HSE06 run on AuZn5 (P-62m, hexagonal), -0.5% isotropic strain within the (0001) plane finished: average DOS within approximately ±0.2 eV of the Fermi level = 0.149 states/eV per atom, strain energy per atom = 0.320 meV atom⁻¹, mean in-plane stress σ_∥ (positive = tensile) = -0.593 GPa
AM05 run on Cd3In2GaP3Se3 (Cm, monoclinic) finished: average volume per atom = 25.9 Å³ per atom
r2SCAN run on Ca5SSe4 (Immm, orthorhombic) (remark: doubtful) finished: effective mass of electrons = 0.41 m_e
PBEsol run on ScZrNi2 (Fm-3m, cubic), at the lattice parameters of ScZrRu2 finished: average DOS within approximately ±0.2 eV of the Fermi level = 0.914 states/eV per atom, average Fermi velocity = 3.757 10⁵ m/s, largest single-site spin moment (m_max) = 0.000 μB
r2SCAN run on Tl2At3 (I4_1/amd, tetragonal) finished: elastic stiffness constant C44 = 4.09 GPa, Poisson's ratio ν_H in the Hill approximation = 0.355, longitudinal sound speed in the polycrystalline material = 1.812 km s⁻¹, transverse elastic wave velocity in the polycrystal = 0.858 km s⁻¹, Debye temperature Θ_D from the average sound velocity = 82.37 K
PET-MAD-S 1.6 (machine-learned potential) run on NbSi3CGe3 (Pmm2) finished: lowest q = 0 optical phonon frequency ν_opt (minus sign if imaginary) = 87.74 1/cm
evGW0@r2SCAN run on RbKNaTaSe4 (I-4, tetragonal) finished: calculated band gap E_g = 4.21 eV
PBEsol run on Hf3Sb (Pm-3m, cubic) finished: average volume per atom = 20.8 Å³ per atom
LDA run on HfRuIrAl (F-43m) finished: average volume per atom = 14.7 Å³ per atom
HSE12s run on SrGa4 (Fmmm, orthorhombic) finished: average volume per atom = 21.4 Å³ per atom; vs experiment: SrGa4 (I4/mmm): volume = 21.22 Å³/atom (120 K, diffraction)
PBEsol run on TlSnI3 (R-3, rhombohedral) finished: lowest q = 0 optical phonon frequency ν_opt (minus sign if imaginary) = 19.20 1/cm
optB88-vdW run on Hf2ZrIn (P4/mmm, tetragonal) finished: enthalpy of formation = -0.14 eV atom⁻¹